Calculated properties

Ta3NiH4 (space group P4/mmm, tetragonal)
functional: r²SCAN
net magnetic moment μ: 0.0 Bohr magnetons per atom

PbO (space group P213)
functional: HSE06
computed E_g^dir: 3.13 eV
computed fundamental gap including spin–orbit effects: 2.87 eV
lab value: PbO (P4/nmm): smallest direct gap = 2.84 eV (300 K, optical absorption); PbO (α-PbO litharge, tetragonal, P4/nmm): band gap = 1.92 eV